{"compound": "Hf2ZrS6", "system": "free-standing 2D crystal", "method": "RPBE", "EA [eV]": 5.07}
{"compound": "GeSnO4", "space_group": "P21/c, monoclinic", "system": "(001) surface, 5.1 Å thick", "method": "HSE06@PBE", "calculated bandgap energy [eV]": 2.65}
{"compound": "SnSi3Ge4", "space_group": "P-43m, cubic", "system": "neutral vacant Sn site, 32-atom supercell, elemental reference states", "method": "BLYP", "energy of formation [eV]": 2.13}
{"compound": "NiTi2", "space_group": "Fm-3m, cubic", "system": "neutral Ti-on-Ni antisite, 24-atom supercell", "method": "GGA-PBE", "electronic density of states near the Fermi level (within about 0.4 eV) [states/eV per atom]": 1.610}
{"compound": "Al2Cu", "space_group": "Immm, orthorhombic", "method": "PET-MAD-S 1.6 (machine-learned potential)", "formation energy per atom [eV atom⁻¹]": -0.08, "measured": "Al2Cu (θ, I4/mcm): formation enthalpy -40.2 kJ/mol, or -0.139 eV/atom"}
{"compound": "AgCdSb", "space_group": "F-43m", "system": "Sn substituting for Sb, 1 in 8", "method": "GGA-PBEsol", "remark": "doubtful: it includes the strain energy of another functional's geometry", "substitution energy [eV]": 0.01}
{"compound": "GaAl2As3", "space_group": "P3m1", "system": "neutral Al interstitial, 36-atom cell, from the pure elements", "method": "r²SCAN+D3(BJ)", "remark": "doubtful: it includes the strain energy of another functional's geometry", "energy of formation [eV]": 3.25}
{"compound": "Ga5P2N2As", "space_group": "Cm, monoclinic", "method": "PET-MAD-S 1.6 (machine-learned potential)", "Voigt–Reuss–Hill shear modulus [GPa]": 63.33, "E_Hill [GPa]": 157.6, "Γ-point frequency of the computational cell's topmost phonon branch [1/cm]": 589.2, "ΔE_mix vs. Cm Ga5P4As and Cm Ga5N4As [meV atom⁻¹]": 103.7, "ν (Hill average)": 0.245, "hardness (Vickers, empirical estimate) [GPa]": 9.563}
{"compound": "awaruite (Ni3Fe)", "system": "(111) surface, 6.1 Å thick", "method": "GGA-PBE", "electronic density of states near the Fermi level (within about 0.2 eV) [states/eV per atom]": 0.949, "spin polarization around the Fermi energy [%]": -65.98, "max. atomic spin moment ms [μ_B]": 2.997}
{"compound": "VMnP", "space_group": "P4/nmm, tetragonal", "system": "(100) surface, 3.5 Å thick", "method": "GGA-PBE", "magnetization M [μ_B/atom]": 0.96}
{"compound": "PdPtSe4", "space_group": "P21/c, monoclinic", "method": "GGA-PBEsol", "formation energy per atom [eV atom⁻¹]": -0.27}
{"compound": "cubic perovskite SrTaO3", "space_group": "Pm-3m", "method": "rev-vdW-DF2", "remark": "doubtful", "electronic density of states near the Fermi level (within about 0.4 eV) [states/eV per atom]": 0.250}
{"compound": "wurtzite magnesium oxide", "system": "(11-20) surface, 6.6 Å thick", "method": "LDA", "remark": "doubtful: it includes the strain energy of another functional's geometry", "surface energy γ [J m⁻²]": 1.74, "measured": "MgO (Fm-3m): mean surface energy 1 J/m² (298 K, in vacuum or inert gas)"}
{"compound": "delafossite CuYO2", "space_group": "R-3m, rhombohedral", "system": "(11-20) surface, 7.0 Å thick", "method": "GGA-PBEsol", "surface energy γ [J m⁻²]": 1.01}
{"compound": "Hf2TiCN2", "space_group": "Imm2", "system": "neutral B interstitial, 30-atom cell, from the pure elements", "method": "GGA-PBE", "energy of formation [eV]": 3.78}
{"compound": "BiP6", "space_group": "P-1", "method": "GGA-PBEsol", "electronic density of states near the Fermi level (within about 0.4 eV) [states/eV per atom]": 0.400}
{"compound": "Al2PAs", "space_group": "P3m1, trigonal", "system": "(11-20) surface, 11.8 Å thick", "method": "GGA-PBEsol", "calculated minimum direct band gap [eV]": 1.557}
{"compound": "PbSbAsO6", "space_group": "P312", "system": "(11-20) surface, 10.4 Å film", "method": "HSE06@PBE", "calculated minimum direct band gap [eV]": 3.879}
{"compound": "Ba2TiSnO6", "space_group": "Amm2, orthorhombic", "system": "F substituting for O (next to 1 Sn and 1 Ti), 8.33% F-doped", "method": "r²SCAN", "cell parameter a [angstrom]": 8.290, "b-axis lattice constant [angstrom]": 5.797, "unit-cell edge length c [angstrom]": 5.802, "average of the 2 shortest interatomic distances from the doping site [angstrom]": 2.189, "relative change in mean atomic volume [%]": 2.254}
{"compound": "TiTaO4", "space_group": "I-4m2, tetragonal", "method": "MACE-MPA-0 (machine-learned potential)", "remark": "without LO-TO splitting", "maximum zone-center phonon frequency (no LO-TO splitting) [1/cm]": 484}
{"compound": "Sn3Si3N8", "space_group": "P-6, hexagonal", "system": "neutral vacant N site (next to 3 Sn), 28-atom supercell, elemental reference states", "method": "BLYP", "remark": "doubtful: it includes the strain energy of another functional's geometry", "energy of formation [eV]": 0.65}
{"compound": "Pb2OFCl", "space_group": "Cmme, orthorhombic", "system": "(110) surface, 5.3 Å thick", "method": "GGA-PBE", "EA [eV]": 2.46}
{"compound": "WMoN2", "space_group": "P3m1, trigonal", "system": "neutral C in an interstitial position, 36-atom supercell", "method": "LDA", "electronic density of states near the Fermi level (within about 0.4 eV) [states/eV per atom]": 0.454}
{"compound": "BaN2", "space_group": "C2/c", "method": "r²SCAN", "mean atomic volume [Å³ per atom]": 18.4, "measured": "volume 18.37 Å³/atom (295 K, diffraction)"}
{"compound": "Pt2Bi3Sb", "space_group": "R-3, rhombohedral", "system": "(0001) surface, 4.0 Å thick", "method": "GGA-PBEsol", "workfunction [eV]": 3.94}
{"compound": "SiCO4", "space_group": "C2221, orthorhombic", "system": "(110) surface, 4.5 Å thick", "method": "GGA-PBE", "surface energy γ [J m⁻²]": 0.42}
{"compound": "AuCdSn2", "space_group": "P-3m1, trigonal", "system": "(10-10) surface, 11.7 Å thick", "method": "GGA-PBEsol", "workfunction [eV]": 4.15}
{"compound": "AlBN2", "system": "sheet", "method": "PET-OMat-S (machine-learned potential)", "average in-plane Young's modulus Y2D [N/m]": 145.7}
{"compound": "half-Heusler MgCuSn", "system": "(110) surface, 8.7 Å thick", "method": "GGA-PBEsol", "⟨dNN⟩ [angstrom]": 2.623, "extent of the slab's atomic coordinates along the surface normal [angstrom]": 6.636, "minimum interatomic distance [angstrom]": 2.592}
{"compound": "MoSeTe", "space_group": "R3m, rhombohedral", "system": "free-standing 2D crystal, 2-layer-thick film", "method": "GGA-PBEsol", "remark": "doubtful", "EA [eV]": 4.67}
{"compound": "titanium disulfide (TiS2)", "space_group": "P-3m1, trigonal", "system": "free-standing 2D crystal, 3-layer-thick film", "method": "r²SCAN", "calculated bandgap energy [eV]": 0.00, "measured": "TiS2 (P-3m1): band gap 1.0 eV (film, 1 layer, ARPES)"}
{"compound": "HZO (HfZrO4)", "space_group": "P21/m, monoclinic", "system": "(010) surface, 5.4 Å thick", "method": "GGA-PBE", "EA [eV]": 2.13}